Calculated properties

Task: estimate the r2SCAN meta-GGA result for Ni3CaSr2Si6 (space group #12).
Answer: average bond length from Sr to its 20 closest atoms 3.531 Å and average bond length from Ca to its 20 closest atoms 3.527 Å

Q: What does MACE-MPA-0 (machine-learned potential) give for ordered Cs0.5RbNa1.5P (space group #166)?
A: The bulk modulus B is 11 GPa.

Task: estimate the PET-OMat-S (machine-learned potential) result for InB4AsSb4 (space group R3m).
Answer: V/N 21 Å^3/atom

Task: estimate the HSE06 hybrid DFT result for Ag2BeGeSe4 (space group #121).
Answer: calculated VBM–CBM gap 0.9 eV

Task: estimate the GGA-PBEsol result for AlZn7 (space group #187).
Answer: lowest optical phonon frequency at Γ (imaginary shown as negative) 56.52 cm^-1, 300 K lattice-scattering resistivity in the basal plane 14.40 micro-ohm cm, c-axis ρ_e-ph at room temperature 12.33 micro-ohm cm, λ_e-ph 0.712 and electron MFP at room temperature 8.057 nm

Task: estimate the RPA@r²SCAN result for Cu2Ni (space group #164).
Answer: E_f 0.0 eV per atom

Q: What does rigid-ion Morse (force field) give for CuGdO2 (space group #194) ((0001) plane strained biaxially by -3%, remaining dimensions unchanged) (remark: doubtful: it relaxed to a cell whose proportions differ from the given one's by over 8%)?
A: The strain energy is 16.06 meV atom⁻¹ and the mean in-plane normal stress in the tension-positive convention is -5.784 GPa.

Task: estimate the HSE06 hybrid DFT result for Sn2CdPb3Te6 (space group #38).
Answer: E_f -0.4 eV per atom

Q: What does SCAN+rVV10 give for IrRb4O4 (space group #12)?
A: The largest atomic spin magnetic moment is 1.645 μ_B.

Task: estimate the GGA-PBEsol result for CuAgHgSnS4 (space group I-4) (+1.5% biaxial strain in the (001) plane).
Answer: strain energy 1.707 meV atom⁻¹ and mean in-plane normal stress in the tension-positive convention 0.823 GPa

Q: What does Stillinger-Weber (force field) give for ordered CdS0.2Se0.6Te0.2 (space group #160)?
A: The bulk modulus B is 51 GPa.

Q: What does GGA-PBEsol give for WFeBa2O6 double perovskite (space group #225)?
A: The DOS within ~0.2 eV of E_F is 0.228 states/eV per atom, the spin polarization around the Fermi energy is -100 % and the largest atomic spin magnetic moment is 3.583 μ_B.
When WFeBa2O6 (I4/m) is measured, the ordered moment is 3.49 μB (for Fe, 10 K, neutron powder diffraction).

Q: What does PET-OMAD-S (machine-learned potential) give for Au3Rh (space group #221)?
A: The aggregate shear-wave velocity V_S is 1.303 km/s and the Θ_D (elastic) is 174.9 K.

Q: What does MACE-MPA-0 (machine-learned potential) give for Cd4SSe3 (space group Cm)?
A: The V/N is 29 Å^3/atom.

Q: What does SCAN+rVV10 give for MgCu2SiS4 (space group Pmn21)?
A: The calculated smallest direct gap is 2.248 eV.
Experimentally, it has a band gap of 3.2 eV (powder, UV/Vis/NIR diffuse reflectance).

Q: What does SG4 give for Pb2Zn3S3Te2 (space group R3m)?
A: The V/N is 27 Å^3/atom.

Task: estimate the GGA-PBEsol result for CuPdMg4 (space group #97) (remark: doubtful).
Answer: DOS within ~0.2 eV of E_F 0.459 states/eV per atom

Task: estimate the r2SCAN meta-GGA result for ordered K0.5Na0.5NbO3 (space group #6) ((001) plane strained biaxially by -2.25%, remaining dimensions unchanged).
Answer: calculated VBM–CBM gap 2.5 eV

Q: What does SOGGA11 give for Ga2NAs (space group P3m1) (remark: without LO-TO splitting)?
A: The highest phonon wavenumber at q = 0 (without LO–TO splitting) is 596 cm^-1.

Task: estimate the HISS result for chalcopyrite SnCdAs2 (space group #122).
Answer: V/N 28 Å^3/atom

Q: What does PET-OMat-S (machine-learned potential) give for AlW8B3 (space group #89)?
A: The bulk modulus B is 288 GPa.

Q: What does vdW-DF3-opt1 give for delafossite YCuO2 (space group R-3m) (+2% biaxial strain in the (11-20) plane)?
A: The V/N is 15 Å^3/atom.

Task: estimate the r2SCAN meta-GGA result for Mg3ZnS4 (space group R3m).
Answer: V/N 22 Å^3/atom

Task: estimate the PET-OMAD-S (machine-learned potential) result for V2WSiC4 (space group #156).
Answer: lowest optical phonon frequency at Γ (imaginary shown as negative) 74.85 cm^-1

Task: estimate the GGA-PBEsol result for ordered Rb0.5K0.5LiSe (space group #99).
Answer: V/N 25 Å^3/atom

Task: estimate the HISS result for Al3N2As (space group #119) (in the Al3N2P lattice).
Answer: lowest optical phonon frequency at Γ (imaginary shown as negative) 149.7 cm^-1

Q: What does TASK give for NiMgO2 (space group #47)?
A: The hole effective mass m_h* harmonically averaged over directions is 3.639 m0 and the largest atomic spin magnetic moment is 1.551 μ_B.

Task: estimate the optPBE-vdW result for AgPt2V (space group #123).
Answer: V/N 16 Å^3/atom

Task: estimate the PET-OMAD-S (machine-learned potential) result for ZnIrMo (space group #99).
Answer: shear modulus (VRH average) 101.7 GPa, aggregate Young's modulus Y (VRH) 261.0 GPa, C11 410.0 GPa, C12 83.90 GPa, C13 158.5 GPa and C33 227.2 GPa

Task: estimate the r2SCAN meta-GGA result for Al2CoTi (space group #123).
Answer: calculated VBM–CBM gap 0.0 eV

Task: estimate the GGA-PBEsol result for TiAg2Cl6 (space group #148).
Answer: static dielectric constant κ 21

Q: What does GGA-PBEsol give for HfGe2Si3N8 (space group R-3m) (remark: doubtful)?
A: The static dielectric constant κ is 21.